Simulation summary

The (100) face of AgCo<sub>2</sub>NiF<sub>8</sub> in Cmmm, No. 65 (t<sub>film</sub> = 9.9 Å) was studied in DFT-PBEsol (remark: not the ground state), where its work function equals 6.62 eV.
Within DFT (LDA), the (110) surface of Ta3Ru2Al in P4/mmm (8.4 Å film) is found to have a work function of 4.71 eV.
Within r2SCAN+SOC, the (110) face of V<sub>2</sub>MoPd in P4/mmm, No. 123 (t<sub>film</sub> = 10.8 Å) is found to have a work function of 4.55 eV.
Within DFT (r2SCAN), the (11-20) face of theta-TaN in P-6m2, No. 187 (t<sub>film</sub> = 7.3 Å) is found to have a work function of 4.57 eV. As measured, TaN (phase not stated) has a work function of 4.3 eV (film, approximate, gate metal).
The (101) surface of Hf4SiP in P4/mcc (4.0 Å film) was studied in DFT (r2SCAN), where its work function equals 3.51 eV.
Within DFT (r2SCAN), the (100) surface of Sc3InN4 in Pmmn (8.0 Å film) is found to have a work function of 3.71 eV.
Within DFT-PBEsol, the (11-20) face of SrNiSi<sub>2</sub> in R3m, No. 160 (t<sub>film</sub> = 7.8 Å) is found to have a work function of 3.46 eV.
Within hybrid DFT (HSE06), the (100) face of LaPtPdAl<sub>2</sub> in P4/nmm, No. 129 (t<sub>film</sub> = 8.7 Å) is found to have a work function of 3.80 eV.
The (100) face of CaNiSiGe<sub>2</sub> in I4mm, No. 107 (t<sub>film</sub> = 6.3 Å) was studied in hybrid DFT (HSE06), where its work function equals 4.18 eV.
Within HSEsol, the (0001) face of Ir<sub>2</sub>Rh in P-3m1, No. 164 (t<sub>film</sub> = 13.2 Å) is found to have a work function of 5.66 eV.
The (100) surface of SrCaAg in I4mm (5.7 Å film) was studied in EV93, where its work function equals 2.77 eV.
The (001) face of Mg<sub>5</sub>Rh<sub>6</sub>Cu in Immm, No. 71 (t<sub>film</sub> = 13.0 Å) was studied in hybrid DFT (HSE06), where its work function equals 4.27 eV.
Within DFT-PBEsol, the (110) face of Co in Fm-3m, No. 225 (t<sub>film</sub> = 11.0 Å) is found to have a work function of 4.53 eV. When Co (fcc, Fm-3m) is measured, the work function is 5 eV.
Within DFT (r2SCAN), the (11-20) face of ZrCrAlC in P-6m2, No. 187 (t<sub>film</sub> = 7.7 Å) (remark: doubtful) is found to have a work function of 3.25 eV.
A (100) slab of Zn<sub>2</sub>InAl<sub>2</sub> (ca. 10 Å thick, in the ordered crystal's own setting, outermost In sites occupied by Mg) was studied in hybrid DFT (HSE06), where its work function equals 4.38 eV.
A 2D sheet of TaSe<sub>2</sub> in P-6m2, No. 187 (N = 4 layers) was studied in rVV10 (remark: doubtful: the cells may differ in a second way, such as a distortion that only some of them made, so their differences needn't come from the stated change), where its work function equals 5.54 eV. Experimentally, TaSe2 (P63/mmc) has a work function of 5.5 eV (film, 4 layers, in-situ ultraviolet photoemission).
Within DFT (r2SCAN), the (110) face of Ti<sub>5</sub>Ru<sub>4</sub>Al in P4/mmm, No. 123 (t<sub>film</sub> = 8.7 Å) is found to have a work function of 4.62 eV.
Within r2SCAN+SOC, the (10-11) face of RhPt<sub>3</sub>Pd<sub>3</sub> in R-3, No. 148 (t<sub>film</sub> = 11.4 Å) is found to have a work function of 5.33 eV.
The (100) face of Ga<sub>4</sub>GeSb<sub>2</sub>Te in I-42m, No. 121 (t<sub>film</sub> = 9.0 Å) was studied in DFT-PBEsol, where its work function equals 4.29 eV.
Within r2SCAN+SOC, the (101) face of Ti<sub>5</sub>Ru<sub>4</sub>Cu in P4/m, No. 83 (t<sub>film</sub> = 11.1 Å) is found to have a work function of 3.49 eV.
Within DFT-PBEsol, a (001) slab of ZrGe<sub>3</sub> (about 10 Å thick, with hafnium in place of the outermost zirconium) is found to have a work function of 4.38 eV.
Within DFT (r2SCAN), the (110) face of Ag<sub>4</sub>SnSb in P4/mmm, No. 123 (t<sub>film</sub> = 5.2 Å) is found to have a work function of 4.52 eV.
Within HISS, the (001) surface of CoGa2 in Cmcm (12.1 Å film) is found to have a work function of 4.13 eV.
Within HISS, a (110) slab of Ca<sub>4</sub>ZrPd<sub>5</sub> (parent-cubic {110} orientation, thickness of about 10 Å, with replacement of the outermost calcium by lanthanum) is found to have a work function of 2.93 eV.